Calculations on K3NbO4 in I-42m with DFT (r2SCAN) yield a mass density of 2.86 g/cm^3 and a cohesive energy of 4.89 eV/atom.
Calculations on L21 Co2FeAl with DFT (r2SCAN) yield an enthalpy of formation of -0.39 eV/atom. Experimentally, Co2FeAl (alloy, Pm-3m) has a formation enthalpy of -90 kJ/mol (298 K, high-temperature direct synthesis calorimetry).
With r2SCAN+rVV10, we obtain for CsSnAs in P6_3mc a theoretical lowest direct bandgap of 0.56 eV.
Calculations on Mn2Se2S in P-1 with DFT (r2SCAN) yield an enthalpy of formation of -0.80 eV/atom.
Calculations on KCoAsO4 in R-3 with r2SCAN+U yield an enthalpy of formation of -1.70 eV/atom.
With r2SCAN+rVV10, we obtain for Na2AuBi in Cmcm a theoretical lowest direct bandgap of 0.56 eV.
Calculations on KBH3 in R-3m with DFT (r2SCAN) yield a net spin moment of 0.00 μB per atom.
Calculations on LiBiF6 in R-3 with DFT (r2SCAN) yield a mean Li half-cell voltage on discharge to 1.5 V of 3.84 V, a lithium storage capacity with a lower cutoff voltage of 1.5 V of 406 mAh/g and a volume change on Li uptake down to 1.5 V of 25 %.
Calculations on CeAgSb2 in P4/nmm with DFT (PBE) yield an enthalpy of formation of -0.67 eV/atom.
Calculations on Co4Be3P in P4/mmm with PBEsol, harmonic yield a softest optical mode frequency at q = 0 in GGA-PBEsol (negative if unstable) of 199 cm^-1, a GGA-PBEsol frequency of the top Gamma-point phonon excluding the LO shift of 545 cm^-1, a lowest cell-doubling zone-boundary phonon frequency from PBEsol (imaginary frequencies given as negative) of 136 cm^-1, a GGA-PBEsol frequency of the leading phonon instability (negative, 0 if absent) of 0 cm^-1, a maximum phonon frequency (PBEsol) of 552 cm^-1 and a PBEsol mean phonon frequency ⟨ω⟩ of 351 cm^-1.
Calculations on TiOCl (titanium(III) oxide chloride) in Pmmn with r2SCAN+U+rVV10 yield a largest atomic magnetic moment of 0.68 μ_B, a magnetisation μ_0M of 0.00 T and an energy of the lowest non-ferromagnetic order relative to the ferromagnetic state of -10 meV per magnetic atom.
With DFT (r2SCAN), we obtain for Cs3Cr3Sn2Bi6Sb in Pm a largest atomic magnetic moment of 3.25 μ_B, a magnetisation μ_0M of 0.00 T, an absolute DOS spin polarization at E_F of 0.0 % and an energy of the lowest non-ferromagnetic order relative to the ferromagnetic state of -292.5 meV per magnetic atom.
With DFT (r2SCAN), we obtain for LiBe6H13 in C2/c a mass density of 0.76 g/cm^3 and a decomposition energy (negative if stable) of 14 meV/atom.
With r2SCAN+rVV10, we obtain for Rb3As7 in P2_1/m a net spin moment of 0.00 μB per atom.
Calculations on TaW2B3 in Cmcm (nonmagnetic calculation) with DFT (PBE) yield a shear modulus of 196 GPa and an elastic modulus of 488 GPa.
Calculations on SiNH6F2 in P-3 with r2SCAN+D4 yield a theoretical lowest direct bandgap of 6.06 eV.
With DFT (r2SCAN), we obtain for Sr2NbO4 in I4/mmm an enthalpy of formation of -3.04 eV/atom.
With r2SCAN+rVV10, we obtain for CsRbO in R3m an enthalpy of formation of -1.13 eV/atom.
Calculations on B20 PdAl with DFT (r2SCAN) yield an enthalpy of formation of -0.93 eV/atom. Measurements on PdAl (phase not stated) find a formation enthalpy of -180 kJ/mol, or -0.95 eV/atom.
With DFT (PBE), we obtain for RhPS in R3 an enthalpy of formation of -0.75 eV/atom.
Calculations on BiTh2ON in Cmme (pair: N O) with PET-MAD, in a cluster expansion on structures that the potential relaxed and DFT didn't yield a critical temperature for disordering predicted by a machine-learned interatomic potential's cluster expansion of 219 K, a temperature for complete loss of chemical long-range order from an MLIP cluster expansion (CE) of 227 K, a fraction of antisite defects at 1000 K (ML potential cluster expansion) of 50 % and an energy of ordering from the cluster expansion of a machine-learned force field of 9 meV/atom.
With r2SCAN+rVV10, we obtain for CsNO2 (caesium nitrite) in P3_121 a B_0 of 19 GPa.
Calculations on Mg(N3)2 (magnesium diazide) in P-4n2 with hybrid DFT (HSE06) yield a theoretical energy band gap of 5.42 eV.
Calculations on BaSn2O2(OH)2 in P2_1/m with r2SCAN+rVV10 yield a mass density of 4.99 g/cm^3, a decomposition energy (negative if stable) of 30 meV/atom and a cohesive energy of 4.56 eV/atom.